WMoS2Te2, v_W× center in a sheet, periodic cell with 36 atoms by HSE12s (remark: doubtful) -> ionization potential (IP) 4.68 eV
Sc2Ge2Se5(010) surface (Cm, #8), 5.5-Å-thick slab by HISS -> ionization potential (IP) 5.71 eV
PdSnS4 (P2/m), sheet, 2 layers by DFT-LDA -> ionization potential (IP) 6.40 eV
PtTeCl2 (P-1, #2), two-dimensional (2D) nanosheet, 2-layer by rev-vdW-DF2 -> ionization potential (IP) 6.91 eV
InAl4P4As (R3m), (11-20) surface, 4.0 Å film by HISS -> ionization potential (IP) 6.66 eV
CsPbI3 (Cmcm), (110) surface, 9.0 Å film by TPSS -> ionization potential (IP) 5.66 eV [experiment: CsPbI3 (orthorhombic perovskite, Pnma): ionisation energy 6.25 eV (film, UPS with fitted band onset)]
Ge2STe (Pmc21, #26), two-dimensional (2D) nanosheet, 1-layer slab by HISS -> ionization potential (IP) 4.74 eV
KZnP, (11-20)-cut slab, thickness t ≈ 10 Å (ordered-cell indices) by DFT (PBEsol) -> ionization potential (IP) 3.66 eV
BaNiO3 (P63mc), (11-20) surface, 5.6 Å film by HSE06 hybrid DFT -> ionization potential (IP) 6.09 eV
Ba3SiI2(010) surface (Fddd, #70), 6.9-Å-thick slab by r2SCAN meta-GGA -> ionization potential (IP) 2.54 eV
Rb2TeO2F4(110) surface (C2/m, #12), 10.4-Å-thick slab by HSE06 hybrid DFT -> ionization potential (IP) 6.95 eV
ScInN2(100) surface (Pmma, #51), 11.3-Å-thick slab by HISS -> ionization potential (IP) 4.46 eV